First-principles data

Calculations on La4Pt3 (space group I-43d) with DFT (PBE) yield a calculated bandgap energy of 0.00 eV.
Calculations on C15 CaPt2 with DFT (PBE) yield a calculated bandgap energy of 0.00 eV.
With r2SCAN+U, we obtain for La2U2O9 (space group P-3m1) a calculated min. direct gap of 2.53 eV.
Calculations on Li4Fe3O7 (space group C2/m) with r2SCAN+U yield a maximum local moment m_max of 3.83 μB, a saturation magnetic polarisation Js of 0.38 T, an absolute value of the spin polarization at EF of 100 % and an E(lowest non-FM order) − E(FM) of -21 meV per magnetic atom.
With DFT (r2SCAN), we obtain for Na2NiP2O7 (space group P-1) a calculated bandgap energy of 3.27 eV.
With r2SCAN+rVV10, we obtain for AcPtSb (space group P213) a V/N of 28.7 Å3/atom.
Calculations on InSnI3 (space group Cmcm) with hybrid DFT (HSE06) yield a calculated min. direct gap of 2.29 eV.
Calculations on LaMg2Si2 (space group P4/mmm) with DFT (PBE) yield a V/N of 21.7 Å3/atom.
With DFT (r2SCAN), we obtain for A15 Mo3Ir a crystal density of 13.01 g/cc, an energy relative to competing phases of 75 meV/atom, a cohesive energy per atom of 6.10 eV per atom and a total DOS at the Fermi energy of 1.10 per eV per atom.
Calculations on YAl2Si2 (space group P-3m1) with DFT (r2SCAN) yield a crystal density of 3.30 g/cc, an energy relative to competing phases of -12 meV/atom, a cohesive energy per atom of 4.54 eV per atom and a total DOS at the Fermi energy of 0.31 per eV per atom.
With DFT (PBE), we obtain for Rb3MnO4 (space group I-42m) a crystal density of 3.59 g/cc and a cohesive energy per atom of 3.99 eV per atom.
With r2SCAN+rVV10, we obtain for AgIn5Se8 (space group P-42m) an enthalpy of formation of -0.62 eV per atom.
With DFT (r2SCAN), we obtain for ordered ZnSnAs0.5P1.5 (space group R3m) a total magnetic moment per atom of 0.00 μ_B/atom.
With DFT (PBE), we obtain for Na4Ni2Mn3O10 (space group C2) an E(lowest non-FM order) − E(FM) of -61 meV per magnetic atom.
Calculations on Cs2TeBr2F4 (space group I4/mmm) with hybrid DFT (HSE06) yield a calculated min. direct gap of 3.31 eV.
Calculations on Li2Ce2Cu8Al7 (space group C2/m) with DFT (PBE) yield an enthalpy of formation of -0.32 eV per atom.
Calculations on Y2NiRh (space group Fm-3m) with DFT (r2SCAN) yield a crystal density of 7.19 g/cc, a cohesive energy per atom of 5.17 eV per atom and a total DOS at the Fermi energy of 0.53 per eV per atom.
With hybrid DFT (HSE06), we obtain for LaTeI (space group Pnma) a calculated min. direct gap of 2.29 eV.
With r2SCAN+rVV10, we obtain for PbBr2 (space group P4/nmm) a V/N of 30.3 Å3/atom. When PbBr2 (Pnma) is measured, the volume is 30.34 Å³/atom (diffraction).
Calculations on Cu5HgS4 (space group C2) with the learned potential PET-MAD, at its own relaxed structure and not DFT's yield an equilibrium volume predicted by a machine-learned interatomic potential of 17.24 Å3/atom, a ΔEf (MLIP-only relaxation) of -0.220 eV per atom and an energy above hull after MLIP-only relaxation of 28 meV/atom.
With DFT (r2SCAN), we obtain for PdAsP (space group P213) a K0 of 136 GPa.
Calculations on RuRhGaGe2 (space group P-4c2) with DFT (r2SCAN) yield a total magnetic moment per atom of 0.00 μ_B/atom.
With DFT (PBE), we obtain for La3Ir5Si (space group C2/m) a G of 48.2 GPa and an elastic modulus of 131 GPa.
Calculations on TlScMo2O8 (space group P-3m1) with DFT (r2SCAN) yield an enthalpy of formation of -2.39 eV per atom.